DFT results

formula & space group & functional & remark & ΔEf [eV atom⁻¹] & measured \\
\hline
trigonal Sr₂SnSe₃ & P3̄m1 & DFT-PBEsol & - & -1.49 & - \\
monoclinic Li₂Sn₂Se₃ & C2/m & DFT-PBEsol & - & -0.75 & - \\
orthorhombic TaNbTiN₃ & Amm2 & vdW-DF3-opt1 & doubtful: it includes the strain energy of another functional's geometry & -1.51 & - \\
tetragonal Sr₂CaLaIr & P4/mmm & DFT-PBEsol & - & -0.16 & - \\
chalcopyrite MgSiAs₂ & - & r2SCAN+rVV10 & - & -0.41 & - \\
VMo & Pm-3m & mBEEF & - & -0.16 & - \\
NiAl4Ga & P4/mmm & DFT-HSE06 & - & -0.29 & - \\
YScAu2Ge2 & P3m1 & DFT-r2SCAN & - & -0.86 & - \\
tetragonal CsRbNa₂S₂ & P4mm & SG4 & - & -1.00 & - \\
orthorhombic ordered Hf₀.₇₅Zr₀.₂₅ & Pmm2 & optB88-vdW & - & 0.00 & - \\
tetragonal In₃PAs₂ & I4/mmm & TM & doubtful: it includes the strain energy of another functional's geometry & -0.06 & - \\
BaMgC2O6 & R-3 & OFR2 & - & -2.18 & BaMgC2O6 (R-3c): formation enthalpy = -2351 kJ/mol, or -2.437 eV/atom (298.15 K, temperature dependence of the solubility product) \\
tetragonal Ca₂AgZn & P4/mmm & optB88-vdW & - & -0.35 & - \\
rhombohedral BaAgZnIn & R3m & DFT (LDA) & doubtful: it includes the strain energy of another functional's geometry & -0.23 & - \\
orthorhombic Li₂SnO₃ & Cmmm & optB86b-vdW & - & -2.06 & - \\
orthorhombic AgCu₂AsTe₄ & Pmn2₁ & DFT (LDA) & doubtful: it includes the strain energy of another functional's geometry & 0.04 & - \\
AuGeSiP3 & Cm & PET-OMAD-S (machine-learned potential) & - & -0.11 & - \\
trigonal Ga₂NP & P3m1 & PET-MAD-S 1.6 (machine-learned potential) & - & -0.33 & - \\
Ta2CSb & P63/mmc & DFT (LDA) & - & -0.38 & - \\
orthorhombic Ba₂CuSe₃ & Immm & DFT-r2SCAN & - & -1.60 & - \\
triclinic PdSe₆Br₂ & P1̄ & optB88-vdW & - & -0.21 & - \\
monoclinic LiCd₂Ti₆C₃ & Cm & PET-OMat-S (machine-learned potential) & - & -0.54 & - \\
trigonal HgCd₂SSe₂ & P3m1 & DFT-HSE06 & - & -0.59 & - \\
cubic MgRuIrSn & F4̄3m & TM & - & -0.35 & - \\